According to PBEsol, quasi-harmonic to first order, Y3PaC2H4 (space group P-3m1) has an α$_{L}$ (directional mean, 300 K, PBEsol) of 6.4 ppm/K, an average linear thermal expansion coefficient from 300 to 1000 K calculated with PBEsol of 9.0 ppm/K and a PBEsol Grüneisen parameter γ at 300 K of 1.14. At the PBEsol, quasi-harmonic to first order level, Hg$_{3}$Tl$_{7}$ (space group P6$_{3}$mc, hexagonal) shows an α$_{L}$ (directional mean, 300 K, PBEsol) of 25.2 ppm/K, a PBEsol Grüneisen parameter γ at 300 K of 1.72 and a PBEsol temperature derivative of pressure at constant volume at 300 K of 2.54 MPa/K. According to PBEsol, quasi-harmonic to first order, Ca$_{3}$Mg$_{3}$CuTl$_{2}$ (space group P-62m, hexagonal) has an α$_{L}$ (directional mean, 300 K, PBEsol) of 19.9 ppm/K, a PBEsol Grüneisen parameter γ at 300 K of 1.43 and a PBEsol temperature derivative of pressure at constant volume at 300 K of 2.31 MPa/K. According to PBEsol, quasi-harmonic to first order, MgCu4P2 (space group P42/mnm) has an α$_{L}$ (directional mean, 300 K, PBEsol) of 16.8 ppm/K, an average linear thermal expansion coefficient from 300 to 1000 K calculated with PBEsol of 17.7 ppm/K, a PBEsol Grüneisen parameter γ at 300 K of 2.11 and a PBEsol temperature derivative of pressure at constant volume at 300 K of 6.06 MPa/K. At the PBEsol, quasi-harmonic to first order level, SmTm (space group Fd-3m) shows an α$_{L}$ (directional mean, 300 K, PBEsol) of 10.7 ppm/K, an average linear thermal expansion coefficient from 300 to 1000 K calculated with PBEsol of 11.3 ppm/K and a PBEsol Grüneisen parameter γ at 300 K of 0.96. According to PBEsol, quasi-harmonic to first order, GaGe$_{3}$Si$_{6}$ (space group I-4m2, tetragonal) has an α$_{L}$ (directional mean, 300 K, PBEsol) of 3.2 ppm/K, an average linear thermal expansion coefficient from 300 to 1000 K calculated with PBEsol of 4.0 ppm/K and a PBEsol Grüneisen parameter γ at 300 K of 0.44. At the PBEsol, quasi-harmonic to first order level, Mg$_{2}$Rh (space group I4/mmm, tetragonal) shows an α$_{L}$ (directional mean, 300 K, PBEsol) of 11.8 ppm/K, an average linear thermal expansion coefficient from 300 to 1000 K calculated with PBEsol of 12.9 ppm/K, a PBEsol Grüneisen parameter γ at 300 K of 0.89 and a PBEsol temperature derivative of pressure at constant volume at 300 K of 2.00 MPa/K. According to PBEsol, quasi-harmonic to first order, YbAuHg (space group P-62m) has an α$_{L}$ (directional mean, 300 K, PBEsol) of 17.1 ppm/K, an average linear thermal expansion coefficient from 300 to 1000 K calculated with PBEsol of 17.4 ppm/K, a PBEsol Grüneisen parameter γ at 300 K of 1.87 and a PBEsol temperature derivative of pressure at constant volume at 300 K of 3.56 MPa/K. At the PBEsol, quasi-harmonic to first order level, Li$_{4}$PdCd$_{3}$ (space group I4/mmm, tetragonal) shows an α$_{L}$ (directional mean, 300 K, PBEsol) of 37.1 ppm/K, a PBEsol Grüneisen parameter γ at 300 K of 2.06 and a PBEsol temperature derivative of pressure at constant volume at 300 K of 4.81 MPa/K. At the PBEsol, quasi-harmonic to first order level, NaPbBi$_{2}$ (space group P4/mmm, tetragonal) shows an α$_{L}$ (directional mean, 300 K, PBEsol) of 27.6 ppm/K and a PBEsol Grüneisen parameter γ at 300 K of 2.44. According to PBEsol, quasi-harmonic to first order, Li$_{4}$HgP$_{2}$ (space group R3m, rhombohedral) has an α$_{L}$ (directional mean, 300 K, PBEsol) of 27.4 ppm/K, a PBEsol Grüneisen parameter γ at 300 K of 1.68 and a PBEsol temperature derivative of pressure at constant volume at 300 K of 3.96 MPa/K. At the PBEsol, quasi-harmonic to first order level, Ho$_{3}$MgC (space group Pm-3m, cubic) shows an α$_{L}$ (directional mean, 300 K, PBEsol) of 7.9 ppm/K, an average linear thermal expansion coefficient from 300 to 1000 K calculated with PBEsol of 8.6 ppm/K and a PBEsol Grüneisen parameter γ at 300 K of 0.98. At the PBEsol, quasi-harmonic to first order level, Rh2PaP2 (space group P-3m1) shows an α$_{L}$ (directional mean, 300 K, PBEsol) of 6.8 ppm/K, an average linear thermal expansion coefficient from 300 to 1000 K calculated with PBEsol of 7.5 ppm/K, a PBEsol Grüneisen parameter γ at 300 K of 1.66 and a PBEsol temperature derivative of pressure at constant volume at 300 K of 3.76 MPa/K. At the PBEsol, quasi-harmonic to first order level, TbNi2In (space group Fm-3m) shows an α$_{L}$ (directional mean, 300 K, PBEsol) of 15.7 ppm/K, an average linear thermal expansion coefficient from 300 to 1000 K calculated with PBEsol of 16.1 ppm/K, a PBEsol Grüneisen parameter γ at 300 K of 2.18 and a PBEsol temperature derivative of pressure at constant volume at 300 K of 5.40 MPa/K. At the PBEsol, quasi-harmonic to first order level, RuPd$_{3}$Al$_{4}$ (space group Im-3m, cubic) shows an α$_{L}$ (directional mean, 300 K, PBEsol) of 11.4 ppm/K, an average linear thermal expansion coefficient from 300 to 1000 K calculated with PBEsol of 12.2 ppm/K, a PBEsol Grüneisen parameter γ at 300 K of 2.21 and a PBEsol temperature derivative of pressure at constant volume at 300 K of 6.15 MPa/K. According to PBEsol, quasi-harmonic to first order, TaB (space group Pnma) has an α$_{L}$ (directional mean, 300 K, PBEsol) of 4.9 ppm/K, an average linear thermal expansion coefficient from 300 to 1000 K calculated with PBEsol of 5.9 ppm/K and a PBEsol Grüneisen parameter γ at 300 K of 1.55. According to PBEsol, quasi-harmonic to first order, PaIr3 (space group Pm-3m) has an α$_{L}$ (directional mean, 300 K, PBEsol) of 6.3 ppm/K, an average linear thermal expansion coefficient from 300 to 1000 K calculated with PBEsol of 6.5 ppm/K and a PBEsol Grüneisen parameter γ at 300 K of 2.15. At the PBEsol, quasi-harmonic to first order level, BaB$_{2}$C$_{6}$ (space group Fmm2, orthorhombic) shows an α$_{L}$ (directional mean, 300 K, PBEsol) of 2.7 ppm/K, an average linear thermal expansion coefficient from 300 to 1000 K calculated with PBEsol of 4.1 ppm/K, a PBEsol Grüneisen parameter γ at 300 K of 0.54 and a PBEsol temperature derivative of pressure at constant volume at 300 K of 0.77 MPa/K. At the PBEsol, quasi-harmonic to first order level, LaRu$_{2}$P$_{2}$ (space group I4/mmm, tetragonal) shows an α$_{L}$ (directional mean, 300 K, PBEsol) of 5.9 ppm/K, an average linear thermal expansion coefficient from 300 to 1000 K calculated with PBEsol of 6.4 ppm/K, a PBEsol Grüneisen parameter γ at 300 K of 0.84 and a PBEsol temperature derivative of pressure at constant volume at 300 K of 1.84 MPa/K. Experimentally, NbFeSb (F-43m) has a linear thermal expansion coefficient of 9 10⁻⁶/K (polycrystal, 99% dense, 300 to 1073 K, push-rod dilatometer). At the PBEsol, quasi-harmonic to first order level, NbFeSb half-Heusler shows an α$_{L}$ (directional mean, 300 K, PBEsol) of 6.7 ppm/K, an average linear thermal expansion coefficient from 300 to 1000 K calculated with PBEsol of 7.1 ppm/K and a PBEsol Grüneisen parameter γ at 300 K of 1.63. According to PBEsol, quasi-harmonic to first order, Ca$_{5}$Rh$_{6}$Sb$_{6}$ (space group Im-3m, cubic) has an α$_{L}$ (directional mean, 300 K, PBEsol) of 11.1 ppm/K, an average linear thermal expansion coefficient from 300 to 1000 K calculated with PBEsol of 11.5 ppm/K, a PBEsol Grüneisen parameter γ at 300 K of 1.55 and a PBEsol temperature derivative of pressure at constant volume at 300 K of 2.93 MPa/K. According to PBEsol, quasi-harmonic to first order, K4P3 (space group Cmcm) has an α$_{L}$ (directional mean, 300 K, PBEsol) of 24.7 ppm/K, a PBEsol Grüneisen parameter γ at 300 K of 0.96 and a PBEsol temperature derivative of pressure at constant volume at 300 K of 1.28 MPa/K. According to PBEsol, quasi-harmonic to first order, LaRuPO (space group P4/nmm) has an α$_{L}$ (directional mean, 300 K, PBEsol) of 7.1 ppm/K, an average linear thermal expansion coefficient from 300 to 1000 K calculated with PBEsol of 7.8 ppm/K and a PBEsol Grüneisen parameter γ at 300 K of 1.07. At the PBEsol, quasi-harmonic to first order level, Li$_{4}$SrP$_{2}$ (space group R-3m, rhombohedral) shows an α$_{L}$ (directional mean, 300 K, PBEsol) of 19.5 ppm/K, a PBEsol Grüneisen parameter γ at 300 K of 1.22 and a PBEsol temperature derivative of pressure at constant volume at 300 K of 2.48 MPa/K. According to PBEsol, quasi-harmonic to first order, LuMn2B6 (space group Immm) has an α$_{L}$ (directional mean, 300 K, PBEsol) of 5.5 ppm/K, an average linear thermal expansion coefficient from 300 to 1000 K calculated with PBEsol of 7.3 ppm/K, a PBEsol Grüneisen parameter γ at 300 K of 1.23 and a PBEsol temperature derivative of pressure at constant volume at 300 K of 3.85 MPa/K. Experiment gives CdCO3 (R-3c) a linear thermal expansion coefficient of -5.6 10⁻⁶/K (otavite, along a, 293 to 593 K). According to PBEsol, quasi-harmonic to first order, otavite (CdCO$_{3}$) has an α$_{L}$ (directional mean, 300 K, PBEsol) of 8.3 ppm/K, an average linear thermal expansion coefficient from 300 to 1000 K calculated with PBEsol of 9.5 ppm/K, a PBEsol Grüneisen parameter γ at 300 K of 0.98 and a PBEsol temperature derivative of pressure at constant volume at 300 K of 2.30 MPa/K. At the PBEsol, quasi-harmonic to first order level, Li4ZnP2 (space group R3m) shows an α$_{L}$ (directional mean, 300 K, PBEsol) of 26.9 ppm/K, a PBEsol Grüneisen parameter γ at 300 K of 1.63 and a PBEsol temperature derivative of pressure at constant volume at 300 K of 4.09 MPa/K. According to PBEsol, quasi-harmonic to first order, Yb3LuPd4 (space group Im-3m) has an α$_{L}$ (directional mean, 300 K, PBEsol) of 14.3 ppm/K, an average linear thermal expansion coefficient from 300 to 1000 K calculated with PBEsol of 14.7 ppm/K, a PBEsol Grüneisen parameter γ at 300 K of 1.79 and a PBEsol temperature derivative of pressure at constant volume at 300 K of 3.80 MPa/K. According to PBEsol, quasi-harmonic to first order, PaTaTc2 (space group Fm-3m) has an α$_{L}$ (directional mean, 300 K, PBEsol) of 6.0 ppm/K, an average linear thermal expansion coefficient from 300 to 1000 K calculated with PBEsol of 6.1 ppm/K and a PBEsol Grüneisen parameter γ at 300 K of 1.60. At the PBEsol, quasi-harmonic to first order level, NbPtSi (space group Pnma) shows an α$_{L}$ (directional mean, 300 K, PBEsol) of 7.8 ppm/K, an average linear thermal expansion coefficient from 300 to 1000 K calculated with PBEsol of 8.4 ppm/K, a PBEsol Grüneisen parameter γ at 300 K of 2.13 and a PBEsol temperature derivative of pressure at constant volume at 300 K of 5.39 MPa/K. According to PBEsol, quasi-harmonic to first order, YRhB4 (space group Cmmm) has an α$_{L}$ (directional mean, 300 K, PBEsol) of 6.5 ppm/K, an average linear thermal expansion coefficient from 300 to 1000 K calculated with PBEsol of 8.3 ppm/K, a PBEsol Grüneisen parameter γ at 300 K of 1.52 and a PBEsol temperature derivative of pressure at constant volume at 300 K of 4.28 MPa/K. According to PBEsol, quasi-harmonic to first order, Tl3Hg4Pd2Pr (space group I-4m2) has an α$_{L}$ (directional mean, 300 K, PBEsol) of 18.7 ppm/K, a PBEsol Grüneisen parameter γ at 300 K of 2.17 and a PBEsol temperature derivative of pressure at constant volume at 300 K of 3.79 MPa/K.